compound, space group, system, expt., theory, volume [Å3/atom]
Zr6Cr3Ir2Pt, Cmmm, -, -, DFT (r2SCAN), 17.7
ordered W0.25Mo0.75N, Cmm2, -, -, HSE12+SOC, 9.9
Sc3SiC, Pm-3m, -, -, hybrid DFT (HSE06), 17.2
Ag3CuSi2Se6, P1, -, -, DFT (r2SCAN), 23.7
Al2BP2As, P3m1, -1.5% biaxial strain in the (10-10) plane, -, PET-MAD-S 1.6+D3(BJ) (machine-learned potential), 17.7
SnTi3, Pm-3n, -, -, DFT (PBEsol), 17.3
ZrZn, P-3m1, -, ZrZn (Pm-3m): volume 18.56 Å³/atom (diffraction), DFT (r2SCAN), 19.7
ZnCoRhTa, I-4m2, -, -, DFT (r2SCAN), 13.6
AuPt5, P4/mmm, -2.4% biaxial strain in the (001) plane, -, hybrid DFT (HSE06), 15.4
CdZnPt4Sc2, Cmmm, -, -, hybrid DFT (HSE06), 16.4
SnInCu, Ima2, -, -, r2SCAN+rVV10, 19.7
rock-salt SrSe, -, -, volume 30.23 Å³/atom (diffraction), DFT (PBEsol), 29.7
Zn3Cd3SeTe5, P3m1, at 1.5 GPa, -, SOGGA, 28.8
Mg2SnPbS2Se2, Cm, +1% uniaxial strain along [001], -, PET-OMAD-S (machine-learned potential), 22.5
TaAlBa2O6, Fm-3m, -, -, PET-OMAD-S+D3(BJ) (machine-learned potential), 12.3
VW2Si6, Fmmm, -, -, PET-OMAD-S (machine-learned potential), 13.1
Mg4NaSb3, P4/mmm, at 2 GPa, -, hybrid DFT (HSE06), 27.5
HgPb4STe4, R3m, -, -, DFT (r2SCAN), 31.7
NiAs-type MgSe, -, +1% biaxial strain in the (0001) plane, -, DFT (r2SCAN), 20.8
orthorhombic TaLaO4, -, +1% uniaxial strain along [010], unstrained TaLaO4 (Cmc21): volume 13.70 Å³/atom (diffraction), SevenNet-0 (machine-learned potential), 14.2
Hf4CN2, I-4m2, -, -, SOGGA, 13.2
Sn3HfS3Se5, P3m1, -, -, r2SCAN+D3(BJ), 24.8
ordered In0.4Ga0.6As, Imm2, -, -, DFT (PBEsol), 24.8
MoTaW4, Cmmm, -, -, DFT (r2SCAN), 16.1